vdW-DF-cx run on HfO₂ (P4₂/nmc), (100) slab, 5.3 Å film finished: ionization energy = 4.52 eV
MACE-MPA-0 (machine-learned potential) run on face-centered cubic Li finished: mean atomic volume = 20.0 Å^3/atom; vs expt.: volume 21.35 Å³/atom (diffraction)
DFT (LDA) run on Sb2SeTe2 (R3m) finished: calculated largest energy gap near the Fermi level = 0.360 eV, calculated HOMO-LUMO energy gap ΔEHL = 0.360 eV; vs expt.: Sb2SeTe2 (alloy, R-3m): band gap 0.38 eV (4.2 K, infrared transmission)
DFT-r2SCAN run on TaSnSe4 (P2/m), sheet, 3 layers finished: electronic density of states near the Fermi level (within about 0.2 eV) = 0.384 states/eV per atom
DFT-PBE run on MgBe₃O₄ (Cm) finished: static k value = 9.2
DFT-PBE run on GaAl2Sb3 (P3m1), (11-20) surface, 8.7 Å film finished: electron affinity = 3.88 eV
DFT-PBE run on MgCdSTe (P3m1), Cu substituting for Mg, under +1% of biaxial strain in the (0001) plane (on the ordered crystal's own axes), 1 in 9 (remark: doubtful) finished: M_tot per cell = 0.997 Bohr magnetons
DFT-PBEsol run on TiAu₄ (C2/m), substitutional Cu impurity at the Au site, 1 in 24 (remark: doubtful) finished: electronic density of states near the Fermi level (within about 0.4 eV) = 0.483 states/eV per atom
PBEsol+D3(BJ) run on MgZnCl₄ (P2/m), free-standing 2D crystal, 2 layers finished: calculated direct band gap = 4.561 eV
RPBE run on omega-phase Ti, (101̄0) slab, 16.7 Å film finished: electronic density of states near the Fermi level (within about 0.2 eV) = 1.311 states/eV per atom
DFT-PBE run on fluorite-type Al₂Cu, (110) slab, 12.3 Å film (remark: doubtful) finished: electronic density of states near the Fermi level (within about 0.2 eV) = 0.350 states/eV per atom
PBE+D3(BJ) run on alpha-V₂O₅ (Pmmn), neutral vanadium vacancy, 28-atom cell (remark: doubtful) finished: largest local spin magnetic moment μ_spin = 0.871 Bohr magnetons
DFT-PBEsol run on CdHgSSe (P3m1), (11-20) surface, 6.4 Å film finished: γ_surf = 0.27 J m-2
r²SCAN+SOC run on NbWO₄ (P6̄m2) (remark: doubtful) finished: electronic density of states near the Fermi level (within about 0.4 eV) = 0.325 states/eV per atom
DFT (LDA) run on Co₂HfSi₂ (I4/mmm), (100) slab, 7.4 Å film finished: work function Φ = 4.83 eV
SevenNet-0 (machine-learned potential) run on YAlO3 (R-3c), (11-20) surface, 10.6 Å film finished: γ_surf = 1.19 J m-2